Calculated properties

DFT (r2SCAN) run on Na2Fe2OSe2 (100) (I4/mmm, #139), 4.0 Å film finished: highest spin moment of any atom = 3.387 μ_B
DD-RSH-CAM run on LiH2AsOF6 (Imma, #74), neutral Vac_{Li} center, 44-atom cell (remark: doubtful: differences from other cells or methods may come from unequal k-meshes, smearings or other settings) finished: highest spin moment of any atom = 0.451 μ_B
N12 run on MgMnCo3O8 (C2, #5) finished: highest spin moment of any atom = 2.592 μ_B
r2SCAN+rVV10 run on NaMn3O6 (010) (C2/m, #12), 4.2 Å film finished: highest spin moment of any atom = 2.922 μ_B
DFT (r2SCAN) run on LiCrSe2, (11-20)-oriented film, about 7 Å thick ({110} on the underlying cubic axes), with Cu for the outermost Li finished: highest spin moment of any atom = 3.154 μ_B
r2SCAN+rVV10 run on Na6CrFeSi2C2O14 (Pm, #6) (remark: not the ground state) finished: highest spin moment of any atom = 4.007 μ_B
DFT (r2SCAN) run on potassium hexafluoroosmate(V) (R-3m, #166) finished: highest spin moment of any atom = 2.283 μ_B, median optical excitation energy = 9.258 eV
DFT-PBEsol run on Mn5Fe, (010)-oriented film, about 11 Å thick, with V for the outermost Mn (remark: doubtful) finished: highest spin moment of any atom = 0.580 μ_B
hybrid DFT (HSE06) run on Cu4MnNiGe2S8 (Amm2) finished: highest spin moment of any atom = 4.364 μ_B
DFT (LDA) run on Mg2MoInO6 (R3, #146) (remark: doubtful: the moment doesn't fit the electron count, so bands are partly filled on this k-mesh) finished: highest spin moment of any atom = 0.670 μ_B
DFT (r2SCAN) run on CaV2O5 (P21/m, #11) finished: highest spin moment of any atom = 0.768 μ_B
hybrid DFT (HSE06) run on GdCuO3 (100) (Pnma, #62), 9.4 Å film finished: highest spin moment of any atom = 6.942 μ_B
r2SCAN+D3(BJ) run on CuGeO3 (P21/c), (010) surface, 10.1 Å film finished: highest spin moment of any atom = 0.689 μ_B
DFT-PBEsol run on IrNiO4 (110) (I41md, #109), 8.8 Å film (remark: doubtful) finished: highest spin moment of any atom = 0.091 μ_B
HISS run on BaY2NiO5 (100) (Immm, #71), 7.5 Å film (remark: not the ground state) finished: highest spin moment of any atom = 1.731 μ_B
PBEsol+U run on Na3CrSiCO7 (P21/m, #11) finished: highest spin moment of any atom = 2.821 μ_B
hybrid DFT (HSE06) run on GdFeO3-type bismuth manganite (100), 8.4 Å film finished: highest spin moment of any atom = 3.528 μ_B
DFT (r2SCAN) run on NaAgMnTe2 (P3m1) (remark: not the ground state) finished: highest spin moment of any atom = 4.540 μ_B
HISS run on EuHBr (P4/nmm), (100) surface, 8.1 Å film finished: highest spin moment of any atom = 6.839 μ_B
HSE06+D3(BJ) run on VMo2NbSe8 (P-6m2, #187) finished: highest spin moment of any atom = 1.192 μ_B
hybrid DFT (HSE06) run on CuCr2Se4 (Fd-3m) finished: highest spin moment of any atom = 3.100 μ_B [measured: ordered moment = 2.81 μB (for Cr, neutron diffraction)]
PBEsol+SOC run on alpha-nickel molybdate finished: highest spin moment of any atom = 1.512 μ_B, magnitude of the largest atomic orbital magnetic moment = 0.149 μ_B [measured: ordered moment = 1.45 μB (for Ni, 1.5 K, neutron powder diffraction)]
r2SCAN+D3(BJ)-ATM run on 6H-Ba3CaRu2O9 (remark: not the ground state; doubtful: a missing or small moment may come from starting with too little spin, or none) finished: highest spin moment of any atom = 1.116 μ_B
hybrid DFT (HSE06) run on MnGeCl4 (C2/m, #12), two-dimensional (2D) nanosheet, 1 layer finished: highest spin moment of any atom = 4.614 μ_B